{"compound": "HfZrAuAg", "space_group": "P4mm", "method": "r2SCAN+SOC", "volume [Å³ per atom]": 19.5}
{"compound": "Y2ZrO5", "space_group": "Cmcm", "method": "PBEsol", "volume [Å³ per atom]": 13.8}
{"compound": "Rb2LiBi", "space_group": "Cmcm", "system": "(001) biaxial strain, ε = +2%", "method": "r2SCAN+SOC", "volume [Å³ per atom]": 42.7}
{"compound": "zinc molybdenum oxide (ZnMoO4)", "space_group": "I41/a", "system": "at 4 GPa", "experiment": "ZnMoO4 (P-1) at ambient pressure: volume 14.27 Å³/atom (diffraction)", "method": "TM", "volume [Å³ per atom]": 10.6}
{"compound": "BaVPO6", "space_group": "P312", "experiment": "BaVPO6 (P21/c): volume 13.70 Å³/atom (diffraction)", "method": "r2SCAN+D3(BJ)", "volume [Å³ per atom]": 12.8}
{"compound": "WV2TaC4", "space_group": "Pmm2", "method": "SOGGA", "volume [Å³ per atom]": 9.7}
{"compound": "NaBaSb", "space_group": "P4/nmm", "method": "PBEsol", "volume [Å³ per atom]": 34.4}
{"compound": "TlAlS2", "space_group": "I-4m2", "method": "HSE06", "volume [Å³ per atom]": 23.2}
{"compound": "sodium nitrite (NaNO2)", "space_group": "Imm2", "experiment": "volume 13.83 Å³/atom (diffraction)", "method": "PBEsol", "volume [Å³ per atom]": 13.4}
{"compound": "Cs2Ac2SeS3", "space_group": "Pm", "system": "+1.6% uniaxial strain parallel to [100]", "method": "r2SCAN", "volume [Å³ per atom]": 36.5}
{"compound": "Bi4As2S3", "space_group": "P-3m1", "method": "r2SCAN+rVV10", "volume [Å³ per atom]": 26.4}
{"compound": "Al2NP", "space_group": "P3m1", "system": "-0.8% biaxial strain in the (11-20) plane", "method": "PBEsol", "volume [Å³ per atom]": 14.8}
{"compound": "barium monoselenide (BaSe)", "space_group": "R3m", "experiment": "BaSe (Fm-3m): volume 35.94 Å³/atom (diffraction)", "method": "PBEsol", "volume [Å³ per atom]": 35.1}
{"compound": "ilmenite-type zinc tin trioxide", "method": "optB88-vdW", "volume [Å³ per atom]": 12.0}
{"compound": "ordered In0.2Al0.8Sb", "space_group": "I-4", "method": "SevenNet-l3i5 (machine-learned potential)", "volume [Å³ per atom]": 31.4}
{"compound": "Mo2Pb3Sb", "space_group": "Fmm2", "method": "HSE06", "volume [Å³ per atom]": 21.7}
{"compound": "Hf2Ti2In", "space_group": "Immm", "method": "r2SCAN", "volume [Å³ per atom]": 20.1}
{"compound": "Mg2CdTeO6", "space_group": "R3", "method": "SevenNet-l3i5+D3(BJ) (machine-learned potential)", "volume [Å³ per atom]": 11.6}
{"compound": "PbBe7S5Se3", "space_group": "P3m1", "method": "PBEsol", "volume [Å³ per atom]": 16.9}
{"compound": "BaZnAg3", "space_group": "I4mm", "method": "HISS", "volume [Å³ per atom]": 24.9}
{"compound": "Re3N", "space_group": "P-6m2", "method": "HSE06", "volume [Å³ per atom]": 12.0}
{"compound": "Ga5PAs2Sb2", "space_group": "Imm2", "method": "r2SCAN", "volume [Å³ per atom]": 24.5}
{"compound": "Ta4WCr", "space_group": "P4/mmm", "method": "LDA", "volume [Å³ per atom]": 15.8}
{"compound": "strontium thioaluminate (SrAl2S4)", "space_group": "I422", "system": "(110) biaxial strain, ε = -0.8%", "method": "r2SCAN", "volume [Å³ per atom]": 23.4}